First-principles data

When trigonal CdCl₆NaSc (P3) is calculated with MGGAC, the computed smallest direct gap is 3.258 eV.

When rhombohedral AgBr₆Ca₂Li (R3) (+4.5% strain along [11̄00], no Poisson relaxation) is calculated with sX-LDA, the computed smallest direct gap is 4.280 eV.

When TiZr2Se3S3 (P1) (on the lattice of HfZr2Se3S3) is calculated with rVV10, the computed smallest direct gap is 0.641 eV.

We ran r2SCAN on trigonal BiBr₆CdCs (P312) and found that its computed smallest direct gap is 3.983 eV.

We ran LDA on rhombohedral BaF₆Sn (R3̄m) and found that its computed smallest direct gap is 5.210 eV.

When 2H-MoTe₂ (P6₃/mmc) (+2% strain along [0001], no Poisson relaxation) is calculated with HSE06, the computed smallest direct gap is 1.426 eV. In experiments on MoTe2 (P63/mmc), the smallest direct gap is 1.06 eV (roughly, as the A exciton's energy, at an unstated temperature, by spectroscopic ellipsometry, on exfoliated multilayer flakes).

We ran HSE06 on trigonal AlGa₃P₂Sb₂ (P3m1) (constrained to the Ga₃AlP₂As₂ lattice) and found that its computed smallest direct gap is 0.484 eV.

When rhombohedral As₇Ga₅In₂ (R3m) (constrained to the In₂Ga₅P₇ lattice) is calculated with PBE0, the computed smallest direct gap is 1.993 eV.